Relaxed structures from a DFT study of P on Li's site in LiTaO3 (R3c)

They can include metastable forms and reference structures, such as a clean host or a free molecule. Learned potentials proposed many of the starting structures, and made any amorphous part.

A periodic cell (Li15O48PTa16, charge +2), relaxed in r2SCAN with forces of up to 0.21 eV/Å left:
80
Lattice="5.1374 -8.8982 0 -5.1374 -8.8982 0 -5.1374 -2.9661 -9.201" pbc="T T T"
Li -5.103 -11.963 -9.184
Li -2.587 -16.257 -9.115
Li -7.709 -16.209 -9.141
P -0.181 -11.445 -8.916
Ta -7.524 -10.358 -8.563
Ta -2.78 -10.214 -8.51
Ta -5.169 -14.825 -8.447
Ta -5.167 -5.936 -8.446
O -4.335 -19.557 -7.781
O -1.407 -11.617 -7.732
O -4.159 -16.137 -7.485
O -6.82 -15.028 -7.495
O -1.674 -15.042 -7.479
O -4.524 -13.261 -7.513
O -6.737 -11.683 -7.455
O -4.267 -10.544 -7.458
O -7.088 -8.843 -7.497
O -1.967 -8.841 -7.479
O -4.158 -7.266 -7.489
O -4.533 -4.422 -7.429
Li -2.627 -13.388 -6.881
Li -0.055 -8.864 -6.856
Li -2.586 -4.455 -6.926
Li -5.188 -8.844 -6.734
Ta -2.596 -16.318 -6.157
Ta -5.149 -11.873 -6.123
Ta 0.029 -11.926 -6.061
Ta -2.611 -7.401 -6.149
O -0.647 -10.336 -5.283
O -3.601 -17.663 -5.234
O -3.213 -14.772 -5.185
O -6.127 -13.215 -5.168
O -1.004 -13.2 -5.182
O -3.471 -12.07 -5.227
O -5.782 -10.343 -5.17
O -3.605 -8.71 -5.17
O -6.095 -7.643 -5.182
O -0.946 -7.612 -5.212
O -3.242 -5.854 -5.184
O -3.456 -3.122 -5.208
Li -5.121 -14.876 -4.658
Li -2.572 -10.351 -4.552
Li -5.16 -5.991 -4.589
Li 2.579 -10.34 -4.52
Ta -0.016 -8.887 -3.891
Ta -2.529 -4.446 -3.882
Ta -2.593 -13.351 -3.841
Ta -5.163 -8.899 -3.825
O -1.663 -9.14 -2.98
O -1.675 -18.005 -2.88
O -1.586 -14.658 -2.862
O -4.251 -13.505 -2.898
O 0.911 -13.484 -2.908
O -1.925 -11.817 -2.916
O -4.156 -10.211 -2.871
O 0.971 -10.211 -2.912
O -4.541 -7.338 -2.878
O 0.63 -7.349 -2.933
O -1.609 -5.79 -2.865
O -1.953 -2.912 -2.927
Li -2.601 -16.324 -2.382
Li -2.621 -7.489 -2.355
Li -0.028 -11.783 -2.208
Li -0.042 -2.892 -2.206
Ta 0.087 -14.689 -1.632
Ta -2.57 -10.391 -1.582
Ta 2.511 -10.393 -1.568
Ta -0.029 -5.876 -1.642
O -2.977 -8.75 -0.708
O -0.676 -13.292 -0.587
O 1.49 -11.702 -0.612
O -3.607 -11.648 -0.572
O -0.929 -10.608 -0.609
O 1.962 -8.808 -0.581
O -3.464 -6.103 -0.623
O 1.685 -6.07 -0.649
O -0.641 -4.457 -0.565
O -1.053 -1.901 -0.614
O -0.856 -7.254 -0.545
O -0.915 -16.079 -0.442

A periodic cell (Li37O114PTa38, charge +2), relaxed in r2SCAN:
190
Lattice="7.706 10.3812 4.6005 12.8434 -1.483 -4.6005 -5.1374 11.8642 -4.6005" pbc="T T T"
O 6.32 10.631 -7.762
O 8.524 11.594 -7.8
O 8.353 8.916 -7.444
Li 5.097 8.857 -6.88
Li 10.302 8.889 -6.887
Li 7.671 13.377 -6.862
Ta 10.28 5.949 -6.189
Ta 2.557 10.345 -6.157
Ta 10.256 14.836 -6.189
Ta 7.758 10.318 -6.078
O 4.26 10.167 -5.273
O 7.073 11.904 -5.283
O 9.272 13.482 -5.253
O 12.211 3.04 -5.238
O 9.283 4.615 -5.223
O 6.807 5.731 -5.229
O 11.926 5.736 -5.222
O 4.505 7.463 -5.221
O 9.637 7.481 -5.225
O 1.593 9.029 -5.207
O 6.717 9.047 -5.223
O 11.845 9.063 -5.216
O -0.872 10.141 -5.247
O 9.394 10.233 -5.212
O 1.947 11.894 -5.213
O 12.203 11.92 -5.227
O 4.142 13.502 -5.22
O 6.791 14.615 -5.232
O 11.924 14.632 -5.228
O 9.622 16.349 -5.212
O 11.794 17.953 -5.241
O 11.954 0.236 -5.068
Li 10.311 3.033 -4.578
Li 2.572 7.394 -4.56
Li 12.857 7.416 -4.569
Li 0.071 11.812 -4.575
Li 5.145 11.867 -4.567
Li 7.7 16.309 -4.56
Li 12.854 16.335 -4.588
Li 7.722 7.401 -4.538
Li 10.307 11.892 -4.532
P 12.68 -1.046 -4.334
Ta -2.363 13.376 -4.002
Ta 10.07 0.163 -3.949
Ta 7.752 4.461 -3.896
Ta 12.841 4.464 -3.874
Ta -0.001 8.893 -3.877
Ta 5.109 8.896 -3.858
Ta 10.308 8.872 -3.855
Ta 2.582 13.342 -3.869
Ta 7.719 13.344 -3.882
Ta 12.828 13.385 -3.912
Ta 10.279 17.784 -3.874
Ta 15.434 17.794 -3.885
O 8.589 -0.162 -2.897
O 5.803 1.549 -2.942
O 10.901 1.537 -2.919
O 3.585 3.125 -2.918
O 8.709 3.124 -2.924
O 13.846 3.124 -2.928
O 11.195 4.238 -2.925
O 6.069 4.276 -2.945
O 3.233 5.994 -2.94
O 8.364 5.987 -2.926
O 13.503 5.981 -2.923
O 1.014 7.576 -2.923
O 6.15 7.593 -2.926
O 11.281 7.555 -2.914
O -1.648 8.695 -2.925
O 3.479 8.712 -2.921
O 8.637 8.699 -2.928
O 13.761 8.686 -2.932
O 0.634 10.435 -2.927
O 5.794 10.425 -2.936
O 10.928 10.419 -2.913
O 16.059 10.433 -2.935
O -1.588 12.031 -2.908
O 3.579 12.017 -2.919
O 8.722 12.02 -2.926
O 13.833 12.019 -2.931
O 0.924 13.138 -2.929
O 6.071 13.119 -2.941
O 11.202 13.139 -2.931
O 16.342 13.136 -2.942
O -1.922 14.882 -2.922
O 3.232 14.867 -2.921
O 8.359 14.865 -2.933
O 13.498 14.881 -2.927
O 1.021 16.48 -2.921
O 6.152 16.466 -2.92
O 11.293 16.475 -2.917
O 16.43 16.46 -2.923
O 3.503 17.594 -2.904
O 8.632 17.586 -2.916
O 13.772 17.602 -2.907
O 10.928 19.346 -2.946
Li 15.414 5.923 -2.265
Li -0.002 5.998 -2.267
Li 5.151 5.971 -2.264
Li 2.559 10.39 -2.257
Li 12.83 10.358 -2.275
Li 0.023 14.84 -2.265
Li 5.156 14.814 -2.269
Li 10.281 14.829 -2.288
Li 15.431 14.834 -2.29
Li 7.717 19.268 -2.273
Li 7.684 1.512 -2.206
Li 10.281 5.925 -2.246
Li 7.716 10.382 -2.247
Ta 0.116 3.116 -1.69
Ta 15.335 11.887 -1.662
Ta 5.217 3.036 -1.633
Ta 10.272 2.971 -1.562
Ta 2.567 7.411 -1.571
Ta 7.721 7.423 -1.571
Ta 12.859 7.403 -1.568
Ta 17.956 7.397 -1.599
Ta 0.007 11.871 -1.572
Ta 5.15 11.85 -1.579
Ta 10.29 11.857 -1.576
Ta 2.591 16.299 -1.574
Ta 7.717 16.308 -1.576
Ta 12.885 16.337 -1.598
Ta 5.179 20.749 -1.608
O 2.173 0.13 -0.731
O 17.086 11.722 -0.668
O 1.556 20.337 -0.655
O 4.279 1.668 -0.587
O 1.689 2.783 -0.649
O 6.827 2.771 -0.642
O 4.507 4.506 -0.637
O 9.629 4.502 -0.617
O 1.57 6.092 -0.622
O 6.71 6.097 -0.629
O 11.844 6.086 -0.622
O 4.221 7.204 -0.636
O 9.364 7.211 -0.616
O 14.494 7.202 -0.615
O 1.927 8.95 -0.63
O 7.079 8.95 -0.609
O 12.233 8.952 -0.638
O 17.391 8.978 -0.606
O 4.143 10.535 -0.619
O 14.455 10.537 -0.629
O 9.286 10.554 -0.6
O 6.796 11.642 -0.618
O 1.653 11.662 -0.626
O 11.952 11.656 -0.639
O 4.525 13.384 -0.618
O 9.654 13.393 -0.615
O 14.786 13.402 -0.64
O 1.57 14.974 -0.629
O 6.728 14.974 -0.613
O 11.878 14.98 -0.627
O 4.246 16.086 -0.624
O 9.38 16.095 -0.642
O 1.964 17.784 -0.567
O 7.072 17.826 -0.609
O 4.148 19.489 -0.59
Li 7.716 4.459 0.049
Li 15.411 8.839 0.013
Li 5.142 8.888 0.019
Li 10.307 8.904 0.018
Li 2.594 13.345 -0.01
Li 7.723 13.325 -0.031
Li 12.877 13.329 0.006
Li 5.141 17.791 0.031
Li 2.583 4.485 0.051
Ta 5.146 5.927 0.717
Ta 10.281 5.924 0.728
Ta 2.56 10.376 0.714
Ta 7.714 10.373 0.741
Ta 12.879 10.382 0.707
Ta 5.16 14.833 0.72
Ta 10.372 14.845 0.666
O 5.761 7.478 1.643
O 11.228 10.151 1.621
O 3.492 5.713 1.669
O 10.947 7.458 1.67
O 3.554 9.055 1.678
O 8.723 9.063 1.7
O 13.87 9.059 1.686
O 6.066 10.18 1.702
O 8.346 11.928 1.692
O 6.158 13.499 1.711
O 8.656 14.689 1.657
O 5.794 16.361 1.685
Li 10.282 11.811 2.222
Li 5.117 11.855 2.186
Li 7.688 7.429 2.347
